First-principles data

skutterudite Sn3Ir2S3 (R-3, rhombohedral), temperature: 300, mass of: S, mass: 79.0 | Boltzmann equation in r²SCAN, with S's mass set to 79 | share of the lattice thermal conductivity that is tunnelling between modes at 300 K by the Boltzmann equation in r2SCAN, with one element's mass changed: 2.69 % | share of the heat-carrying phonons' scattering that is by four-phonon collisions at 300 K by the Boltzmann equation in r2SCAN, with one element's mass changed: 2.1 % | free path beyond which half of the heat is carried at 300 K by the Boltzmann equation in r2SCAN, with one element's mass changed: 127.1 nm | lattice thermal conductivity along a at 300 K by the Boltzmann equation in r2SCAN, with one element's mass changed: 6.66 W/(m K) | lattice thermal conductivity along b at 300 K by the Boltzmann equation in r2SCAN, with one element's mass changed: 6.66 W/(m K) | lattice thermal conductivity along c at 300 K by the Boltzmann equation in r2SCAN, with one element's mass changed: 7.51 W/(m K)
Li2HgO2 (I4/mmm) | hybrid DFT (HSE06) | formation energy: -1.23 eV per atom
ZnSiSb2 (I-42d) | DFT (r2SCAN) | net magnetic moment: 0.00 μB per atom
(210)-oriented Pd1 Rh1 Sn1 surface (Pnma, orthorhombic) | DFT (r2SCAN) | surface energy: 1.33 J/m²
Al11 La6 Nb1 O28 (C2, monoclinic) | DFT (r2SCAN) | bulk modulus: 142 GPa
RbGaI3 (P21/c), (011) surface | DFT (r2SCAN) | surface energy: 0.06 J/m²
Ag2 Cs2 Hf1 S4 (P42/mcm, tetragonal) | TASK | calculated excess of the least direct gap over the band gap in TASK: 0.31 eV
Cs2 F6 Hf1 (P-3m1, trigonal) | r²SCAN0, of the electrons alone, at long wavelengths | birefringence: 0.021 | refractive index: 1.464
Cs2 Hf1 O3 (Cmcm, orthorhombic) | G₀W₀@r²SCAN | complexity factor of the holes by G0W0: 1.3 | hole mass by G0W0, in the lightest direction: 2.71 mₑ | hole mass by G0W0, in the heaviest direction: 16.5 mₑ | assured complexity factor of the holes by G0W0: 1.3 | assured density-of-states mass of the holes by G0W0: 3.44 mₑ
Ge1 La2 Te4 (I-42d, tetragonal) | r²SCAN+rVV10 | volume: 31.2 Å³ per atom
Ba2 Mn1 O5 Ti1 (Ima2, orthorhombic) | r²SCAN+U | net magnetic moment: 0.00 μB per atom
(111)-oriented Ge2 Ir2 La1 surface (P4/nmm, tetragonal) | DFT (r2SCAN) | surface energy: 1.41 J/m²
ErMnAl (Imma), (110) surface | DFT (r2SCAN) | surface energy: 1.50 J/m²
AgMnO2 (C2/m) | Slack's formula on r²SCAN+U's elastic constants | lattice thermal conductivity at 300 K by Slack's formula: 2.62 W/(m K)
O1 Se3 Zn4 (P-43m, cubic) | PBEsol, with HSE06's band energies | acoustic phonons' share of the electrons' resistance, to the nearest 5%: 0.00 % | momentum relaxation time of electrons: 91 fs | electron mobility from full matrix elements, along the best axis: 1000 cm²/(V s) | size of the Seebeck coefficient with 10¹⁸ electrons per cm³, by that model: 210 μV/K | electrons' density-of-states mass on HSE06's bands: 0.15 mₑ | weighted electron mobility, the mobility times the density-of-states mass to the power 3/2: 56 cm²/(V s)
(10-12)-oriented C1 Pt1 V2 surface (P63/mmc, hexagonal) | DFT (r2SCAN) | surface energy: 2.45 J/m²
Rb3 Se2 Te1 (P-62m, hexagonal) | r²SCAN+rVV10, without spin-orbit coupling, averaged at 300 K, over all directions | mean hole mass: 1.75 mₑ
Cr3 Ga1 Li4 O8 (P2/m, monoclinic) | r²SCAN+U | net magnetic moment: 0.00 μB per atom
Fe6CoSi (R-3m) | DFT (r2SCAN) | largest atomic moment: 2.84 μB | magnetisation: 2.16 T | size of the spin polarisation at Fermi level: 20 % | lead of parallel spins over the best other order: 157 meV per magnetic atom
Ba1 O8 P2 Zn2 (P21/c, monoclinic) | hybrid DFT (HSE06) | volume: 14.9 Å³ per atom [expt.: volume 14.78 Å³/atom (diffraction)]
Ag1 Hg2 In1 Se4 (Cm, monoclinic) | Boltzmann equation in the hybrid HSE06 (remark: k-mesh untested) | ratio of the best direction's lattice thermal conductivity to the worst's at 300 K by the Boltzmann equation in HSE06: 1.49 | lattice thermal conductivity in its worst direction at 300 K by the Boltzmann equation in HSE06: 0.37 W/(m K) | mean lattice thermal conductivity at 300 K by the Boltzmann equation in HSE06: 0.45 W/(m K)
Mo7 Ta1 (P4/mmm, tetragonal) | the Boltzmann equation for a metal (r²SCAN, scaled by Ziman's formula, with PBEsol's spin-orbit correction) | phonon-limited resistivity at 77 K by Ziman's formula in r2SCAN, with any correction for spin-orbit coupling: 0.79 μΩ cm
BaY2S4 (Pnma), (302) surface | DFT (r2SCAN) | surface energy: 0.81 J/m²
Ba2 Mn1 O3 (C2/c, monoclinic) | r²SCAN+U | volume: 17.8 Å³ per atom [expt.: Ba2 Mn1 O3 (Cc): volume 17.88 Å³/atom (diffraction)]